First-principles data

CdHgSeTe (R3m), +3% biaxial strain in the (0001) plane; PBE+D3(BJ); volume: 33.4 Å³/atom
AgAlTe2 (P-3m1), +3% biaxial strain in the (0001) plane; PET-OMat-S (machine-learned potential); volume: 26.2 Å³/atom; vs lab value: unstrained AgAlTe2 (I-42d): volume 29.31 Å³/atom (diffraction)